DFT results

crystal & symmetry & experimental value & functional & cell volume per atom [Å³ per atom] \\
\hline
intermetallic Mg$_3$Ir$_2$Ga & Fd$\bar{3}$m, no. 227 & - & r2SCAN & 17 \\
LaCrF$_7$ (lanthanum chromium fluoride) & P2$_1$/c, no. 14 & - & r2SCAN+U & 15 \\
intermetallic BaPd$_2$Au & R$\bar{3}$m, no. 166 & - & r2SCAN & 25 \\
RbHgRuBr$_6$ (rubidium mercury ruthenium bromide) & P312, no. 149 & - & r2SCAN+rVV10 & 34 \\
Y2SnN & P63/mmc & - & r2SCAN & 21 \\
Mn$_6$CN$_2$ & P$\bar{3}$1m, no. 162 & - & r2SCAN & 11 \\
PuBr$_2$Cl$_3$ & Cm, no. 8 & - & r2SCAN+rVV10 & 31 \\
K3Ce3GeSe8 & R-3m & - & r2SCAN+rVV10 & 31 \\
intermetallic Ca$_2$Ga$_3$Al$_2$ & C2/m, no. 12 & - & r2SCAN & 21 \\
Mg2Ag5Sn & I4/mmm & - & r2SCAN & 18 \\
SrPd(PO$_4$)$_2$ & P$\bar{3}$, no. 147 & - & r2SCAN & 12 \\
Pt8Zn2Si & C2/m & - & r2SCAN & 15 \\
Rb$_3$Ho$_2$YS$_6$ (rubidium holmium yttrium sulfide) & C2/m, no. 12 & - & r2SCAN+rVV10 & 27 \\
ZnTi$_2$Se$_4$ (zinc titanium selenide) & Fd$\bar{3}$m, no. 227 & - & r2SCAN & 22 \\
Sr$_4$AsI$_5$ & C2/m, no. 12 & - & r2SCAN+rVV10 & 41 \\
Ag$_2$PdCl$_2$F$_2$ & Cmce, no. 64 & - & r2SCAN & 19 \\
Pa$_2$BrCl$_8$ & C2/m, no. 12 & - & r2SCAN+rVV10 & 34 \\
RbAsIF$_3$ & P$\bar{1}$, no. 2 & - & r2SCAN & 25 \\
C$_{20}$H$_{44}$Li$_2$N$_4$ & P$\bar{1}$, no. 2 & - & r2SCAN+rVV10 & 8 \\
YbPt(CO3)2 & P-1 & - & r2SCAN & 12 \\
Rb3TiCl6 & C2/c & - & r2SCAN+U+rVV10 & 29 \\
La3Cu2In7 & Cmmm & - & r2SCAN & 25 \\
C$_{12}$H$_{10}$Br$_2$ & C2/c, no. 15 & volume 10.94 Å³/atom (133 K, diffraction) & r2SCAN+rVV10 & 10 \\
TiGeSe & P4/nmm & - & r2SCAN & 17 \\
La$_5$B$_2$O$_2$N$_4$ & C2/m, no. 12 & - & r2SCAN & 15 \\
intermetallic NiPd$_6$In & P4/mmm, no. 123 & - & r2SCAN & 15 \\
intermetallic Y$_3$Mg$_2$ & R$\bar{3}$c, no. 167 & - & r2SCAN & 29 \\
K$_2$HgPo & Fm$\bar{3}$m, no. 225 & - & r2SCAN+rVV10 & 36 \\
PaFeSi (protactinium iron silicide) & Cmcm, no. 63 & - & r2SCAN & 17 \\
Mg$_2$SbN & R$\bar{3}$m, no. 166 & - & r2SCAN & 17 \\
VCrP2 & Pmc21 & - & r2SCAN & 14 \\
intermetallic Sc$_3$Ni$_2$CuZn$_3$ & P$\bar{6}$2m, no. 189 & - & r2SCAN & 16 \\